How well do first-principles methods describe Th2Zn17-type Sm2Zn17?

Volume. Calculations give 15.66 Å³/atom with r2SCAN meta-GGA and 16.3 Å³/atom with DFT (PBE). Measurements give 16.31 Å³/atom (diffraction).